compound	space group	case	experiment	theory	remark	result
ordered Hf0.5Zr0.5SSe	#12	atomically thin sheet, 5 monolayers	-	optB88-vdW	-	electron affinity 5.4 eV
Ti2Al2Hf2C5	#166	substitutional oxygen impurity at the carbon site (OC) (5-fold site), 1/15 substitution	-	PBEsol	-	density of states within about 0.4 eV of the Fermi level 0.337 states/eV per atom
Ti3WCu2	#123	-	-	HSE06	-	elastic constant C33 162.8 GPa; elastic constant C44 67.01 GPa; Poisson's ratio (Hill average) 0.355
PtBiSe	#198	substitutional tungsten impurity at the bismuth site (WBi), 1/8 substitution	-	r2SCAN	-	density of states within about 0.4 eV of the Fermi level 0.415 states/eV per atom
TeSe2	-	substitutional sulfur impurity at the selenium site (SSe) in a sheet, 1/24 substitution	-	HISS	-	calculated widest gap near the Fermi level 1.064 eV; calculated gap between filled and empty levels 1.064 eV
ordered GaP0.2As0.6Sb0.2	#8	-	-	PET-OMAD-S+D3(BJ) (machine-learned potential)	-	shear modulus (Hill average) 37.16 GPa; Young's modulus (Hill average) 94.42 GPa; Poisson's ratio (Hill average) 0.270; Vickers hardness (empirical estimate) 5.612 GPa; longitudinal speed of sound in a polycrystal 4.688 km/s; transverse speed of sound in a polycrystal 2.630 km/s
Y3Pd12Ag	#123	neutral silver-on-yttrium antisite defect (AgY) (site 2 of 2), 32 atoms per supercell, pure elements as reference	-	r2SCAN	-	formation energy 3.5 eV
alpha2-trititanium aluminide	-	substitutional rhenium impurity at the titanium site (ReTi), 1/18 substitution	-	r2SCAN+SOC	-	calculated gap between filled and empty levels 0.000 eV
LaAuSi	#187	substitutional potassium impurity at the lanthanum site (KLa), 1/8 substitution	-	SOGGA	-	density of states within about 0.4 eV of the Fermi level 0.659 states/eV per atom
ordered AgCl0.5Br0.5	#122	substitutional iodine impurity at the chlorine site (ICl), 1/8 substitution	-	r2SCAN	-	lattice constant a 6.234 Å; lattice constant c 11.88 Å; mean distance from the doped site to its 4 nearest neighbours 2.806 Å; change in volume per atom 1.208 %
Y2NiZn	Fm-3m	-	-	HSE12s	-	density of states within about 0.4 eV of the Fermi level 0.565 states/eV per atom
Ta4AlC3	P63/mmc	Cu substituting for Al, 16.7% Cu	-	r2SCAN	-	density of states within about 0.4 eV of the Fermi level 0.252 states/eV per atom
CaScB4	#191	substitutional lutetium impurity at the scandium site (LuSc), 1/4 substitution	-	HSE06	-	density of states within about 0.4 eV of the Fermi level 0.163 states/eV per atom
RuCoAl2	P4mm	Au substituting for Co (site 3 of 3), 1 in 12	-	LDA	-	density of states within about 0.4 eV of the Fermi level 0.586 states/eV per atom
Au3Al2	R-3m	(10-11) surface, 10.5 Å film	-	r2SCAN	-	mean distance to the nearest neighbour 2.565 Å; distance between the film's outermost nuclei 9.321 Å; shortest distance between two atoms 2.473 Å
SiO2	C2/c	Ir substituting for Si (site 2 of 2), 1 in 18	undoped SiO2 (phase not stated): band gap 9.0 eV (300 K)	HSE06	-	calculated widest gap near the Fermi level 2.463 eV; calculated gap between filled and empty levels 2.463 eV; net spin moment of the cell 1 μB; largest spin moment on one atom 0.417 μB
Ta6PdRhPt4	#139	-	-	HSE06	-	calculated band gap 0.0 eV
In2Au4BiSb	#25	-	-	r2SCAN	-	density 11.84 g/cm³; mean distance to the nearest neighbour 2.846 Å; mean distance from Bi to its 6 nearest neighbours 2.954 Å; mean distance from Sb to its 6 nearest neighbours 2.859 Å
rubidium calcium hydride	#221	-	-	r2SCAN	-	electron effective mass 0.51 m_e
Ta3In	#123	(110) facet, 12.1 Å thin film	-	BLYP	doubtful: it includes the strain energy of another functional's geometry	surface energy 1.4 J/m2
Hf3CdHg2Ga6	#12	-	-	MACE-MPA-0 (machine-learned potential)	-	bulk modulus 98 GPa
lithium iodide	#225	(110) facet, 6.3 Å thin film	bulk LiI (Fm-3m): optical gap 5.94 eV (lowest exciton peak)	GW (G0W0 from r2SCAN)	-	calculated smallest direct gap 6.062 eV
Ca2Ni2Ge	#15	(100) facet, 8.9 Å thin film	-	PBEsol	doubtful	density of states within about 0.2 eV of the Fermi level 0.622 states/eV per atom
Zr2Cu2P3	#2	substitutional antimony impurity at the phosphorus site (SbP) (next to 4 Cu and 3 Zr), 1/12 substitution	-	GAM	doubtful: it includes the strain energy of another functional's geometry	substitution energy 1.9 eV
FeB-type titanium monosilicide	#62	substitutional silver impurity at the silicon site (AgSi), 1/16 substitution	-	r2SCAN	-	lattice constant a 6.553 Å; lattice constant b 3.648 Å; lattice constant c 5.019 Å; mean distance from the doped site to its 9 nearest neighbours 2.656 Å; change in volume per atom 1.745 %
NbSn2S6	-	neutral vacant sulfur site (VS) (next to 1 Nb and 2 Sn) in a sheet, 27 atoms per supercell, pure elements as reference	-	PBEsol	-	formation energy 1.5 eV
B2 RhIn	-	-	-	GAM	-	density of states within about 0.4 eV of the Fermi level 0.514 states/eV per atom
cesium hexachloroosmate	#225	-	-	r2SCAN	-	magnetic moment 0.2 μB/atom
ordered Cd0.2Zn0.8Se0.2Te0.8	#44	(100) facet, 8.6 Å thin film	-	r2SCAN+D3(BJ)	-	electron affinity 3.4 eV
MgV2ZrO6	R3	neutral F interstitial, 40-atom cell	-	mTASK	-	net spin moment of the cell 15 μB; largest spin moment on one atom 2.013 μB
In2SnBi2	#12	substitutional thallium impurity at the indium site (TlIn) (2-fold site), 1/12 substitution	-	LDA	doubtful	density of states within about 0.4 eV of the Fermi level 0.441 states/eV per atom
Nb3Co	#223	substitutional iridium impurity at the cobalt site (IrCo), 1/8 substitution	-	LDA	doubtful: it includes the strain energy of another functional's geometry	substitution energy -1.4 eV